At the r²SCAN level, Y2Cu2Al [Cmmm] shows an electronic density of states near the Fermi level (within about 0.2 eV) of 0.622 states/eV per atom.
According to GGA-PBEsol, La2FeAlS6 [Fm-3m] has a mean atomic volume of 18.9 Å³ per atom.
At the HSE level, CsTl2OCl [P4/mbm] (remark: doubtful: it includes the strain energy of another functional's geometry) shows a ΔHf of -0.88 eV atom⁻¹.
According to SG4, TiAgAl [P63/mmc] has a bulk elastic modulus of 122 GPa.
According to GGA-PBEsol, TiCo7 [P-6m2] (biaxially strained by -0.75% in the (0001) plane) (remark: doubtful) has a mean atomic volume of 10.7 Å³ per atom.
At the PET-OMAD-S (machine-learned potential) level, In4AlN3As2 [Cm] shows a GH of 35.93 GPa, a modulus of elasticity (Hill average) of 95.69 GPa, a Hill-averaged Poisson ratio of 0.332, a theoretical Vickers hardness (Hv, empirical model) of 5.425 GPa, a longitudinal sound velocity vl (polycrystalline) of 4.824 km s⁻¹ and a transverse sound velocity vt of the polycrystalline aggregate of 2.421 km s⁻¹.
At the GGA-PBEsol level, ordered Hf0.4Zr0.4Ti0.2O2 [R3m] shows a mean atomic volume of 10.4 Å³ per atom.
According to GGA-PBEsol, Cs2RhI5 [P4/mmm] has a ΔHf of -1.06 eV atom⁻¹.
At the r²SCAN level, Al4N2AsSb [Pmm2] (biaxially strained by -2% in the (100) plane) (remark: doubtful: the k-mesh, or the interpolation on it, may be too coarse) shows a unit-cell parameter a of 3.432 Å, a D_calc of 4.248 g/cm3, a nearest-neighbor distance averaged over all atoms of 2.084 Å, a minimum distance from Sb to its nearest neighbors of 2.589 Å, a maximum distance from Sb to its first-shell neighbors of 2.701 Å and a strain along the (100) plane normal of 2.846 %.
According to GGA-PBEsol, Ga2SeSTe [Cc] (+4.5% shear strain between [010] and [001]) has an optical absorption threshold at 10 per micron of 2.325 eV, a reflectance at 589 nm of 30.73 %, a refractive index at 589 nm of 3.470, an Im(ñ) at 589 nm of 0.239, a refractive index at 193 nm of 1.816 and an Im(ñ) at 193 nm of 2.077.
According to EAM (force field), FePtPdNi [I-4m2] (remark: without LO-TO splitting) has a highest-frequency Γ mode without LO–TO splitting of 255 cm⁻¹.
According to r2SCAN+SOC, Pd3Ta2S8 [P-3m1] has an electron effective mass m* of 1.29 m_e.
At the SCAN+rVV10 level, corundum-type vanadium(III) oxide shows a net magnetic moment μ of 0.80 μ_B/atom.
According to MACE-MPA-0 (machine-learned potential), La2P [I4/mmm] has a ΔHf of -0.98 eV atom⁻¹.
At the PET-MAD-S 1.6 (machine-learned potential) level, Lu4CuIn3 [P4/mmm] (biaxially strained by +0.8% in the (001) plane) shows a mean atomic volume of 23.2 Å³ per atom.
At the PET-OMat-S (machine-learned potential) level, SrCaNi2Al6 [Amm2] shows a lowest zone-center optical phonon frequency (negative if imaginary) of 93.37 cm⁻¹.
According to r²SCAN, Ba3Mg2Cu2Sb4 [P-3m1] has a directional harmonic mean hole mass ⟨1/mh*⟩⁻¹ of 0.155 m_e, a GH of 30.04 GPa, a modulus of elasticity (Hill average) of 73.26 GPa, an elastic constant C11 of 89.89 GPa and an elastic constant C12 of 26.99 GPa.
According to GGA-PBEsol, Mn3B4 [Immm] (biaxially strained by -1% in the (010) plane) has a mean atomic volume of 7.6 Å³ per atom. When unstrained Mn3B4 (Immm) is measured, the volume is 8.24 Å³/atom (diffraction).
According to MACE-MPA-0+D3(BJ) (machine-learned potential), SrPdH6 [R-3m] has a mean atomic volume of 9.9 Å³ per atom.
According to r²SCAN, iron(II) molybdate [Cmcm] has a D_calc of 4.482 g/cm3, a nearest-neighbor distance averaged over all atoms of 1.812 Å, a unit-cell parameter a of 5.781 Å, a b-axis length of 8.543 Å, a c lattice constant of 6.474 Å and an average distance from the Fe site to its 4 nearest neighbors of 2.077 Å. Measurements on FeMoO4 (β (MnMoO4 type, monoclinic), C2/m) find a density of 4.368 g/cm³ (X-ray density).
At the r²SCAN level, Bi2TaVO8 [P2/c] shows a unit-cell parameter a of 6.175 Å, a b-axis length of 10.42 Å, a c lattice constant of 6.197 Å, a D_calc of 7.150 g/cm3, a nearest-neighbor distance averaged over all atoms of 1.880 Å and a β angle of the conventional unit cell of 115.0 degrees.
At the LDA level, Ni3Au8 [C2/m] (remark: doubtful: it includes the strain energy of another functional's geometry) shows a ΔHf of 0.13 eV atom⁻¹.
At the HSE level, Hf3Zr2TiCu6 [Cmm2] (on the lattice of Hf3Zr2TiAg6) shows an electronic density of states near the Fermi level (within about 0.4 eV) of 0.502 states/eV per atom.
At the PBEsol+SOC level, FeAlSn [I4mm] shows a net magnetic moment μ of 0.33 μ_B/atom.
At the GGA-PBEsol level, MnS [I-4m2] shows a transverse sound velocity vt of the polycrystalline aggregate of 1.930 km s⁻¹ and a Debye temperature derived from elastic moduli of 242.3 K. In the lab, MnS (NaCl type, Fm-3m) shows a Debye temperature of 420 K (from elastic constants).
At the r²SCAN level, RbInS2 [R-3m] (remark: without LO-TO splitting) shows a highest-frequency Γ mode without LO–TO splitting of 287 cm⁻¹.
At the PET-OMAD-S (machine-learned potential) level, GeSc2S4 [Cmme] shows a GH of 45.10 GPa, a modulus of elasticity (Hill average) of 111.5 GPa, an ω_max(Γ) of the simulation cell of 335.5 cm⁻¹, a Hill-averaged Poisson ratio of 0.236, a longitudinal sound velocity vl (polycrystalline) of 6.133 km s⁻¹ and a transverse sound velocity vt of the polycrystalline aggregate of 3.604 km s⁻¹.
According to GW (G0W0@r2SCAN), TlAuCdS2 [P2/c] has a theoretical min. direct gap of 2.166 eV.
According to MACE-MPA-0 (machine-learned potential), Ba2Pd3 [R-3m] has an elastic constant C44 of 14.03 GPa, a Hill-averaged Poisson ratio of 0.356, a longitudinal sound velocity vl (polycrystalline) of 2.856 km s⁻¹, a transverse sound velocity vt of the polycrystalline aggregate of 1.350 km s⁻¹ and a Debye temperature derived from elastic moduli of 145.2 K.
At the r2SCAN+rVV10 level, Zn8Ge [I4/mmm] shows an electronic density of states near the Fermi level (within about 0.2 eV) of 0.270 states/eV per atom.
At the GGA-PBEsol level, ordered K0.25Na0.75I [Cmmm] shows a bulk elastic modulus of 16 GPa.
According to GGA-PBEsol, Ta4CoNi [Cccm] has a theoretical band gap of 0.00 eV.